Simulation summary

At the DFT (r2SCAN) level, a C2 Hf1 Zr1(110) slab (P4/mmm) (remark: on (110), O next to Hf, H to C and Hf) shows a barrier to splitting adsorbed H2O in r2SCAN of 0.26 eV and a transition-state energy for splitting H2O in r2SCAN of -0.43 eV.
According to G₀W₀@r²SCAN, P2 S8 Zn3 (P-4n2) (atoms: as cut) has a calculated band gap by G0W0 of 4.04 eV. In experiments on it, the band gap is 3.12 eV (optical).
At the DFT (r2SCAN) level, La3Te4 (I-43d) shows a formation energy of -1.86 eV per atom.
At the r²SCAN+rVV10 level, a neutral Cu vacancy in Cu2ZnSiTe4 (I-4) (Cu-rich) shows a formation energy of 0.08 eV.
At the DFT (r2SCAN) level, As2 Ba1 Cu1 O7 (P21/c) shows an elongation of the equilibrium shape of 1.1, a flatness of the equilibrium shape of 1.27, a share of the equilibrium shape on its main form of face of 23 %, a mean surface energy of the equilibrium shape of 0.684 J/m², a formation energy of a 5 nm particle of -1.647 eV per atom and a sphericity of the equilibrium shape of 0.92.
At the DFT (r2SCAN) level, Gd3 In3 Pd2 (P-62m) shows a magnetic moment of 0.00 μB per atom.
According to HSE06+D3, stannite-type CuZn2InSe4 has a calculated least direct gap of 1.58 eV, a calculated band gap with spin-orbit coupling of 1.49 eV, a density of 5.65 g/cm³ and an energy above competing phases of 3 meV/atom.
According to DFT (r2SCAN), Ag16 Cu1 Hg7 O32 Si8 (P2) has a calculated band gap of 0.64 eV.
At the DFT (PBEsol) level, the (110) surface of TaTe4 (P4/mcc) shows a surface energy of 0.26 J/m².
According to DFT (r2SCAN), the (101) surface of Mg8Hg3ReS12 (P1) (remark: may be polar) has a surface energy of 0.50 J/m².
According to hybrid DFT (HSE06), Ruddlesden–Popper Ba3Zr2O7 has a calculated least direct gap of 4.87 eV, a density of 6.13 g/cm³ and an energy above competing phases of -1 meV/atom.
According to DFT (r2SCAN), Al1 Mn3 V2 (Cmmm) has a magnetic moment of 0.67 μB per atom.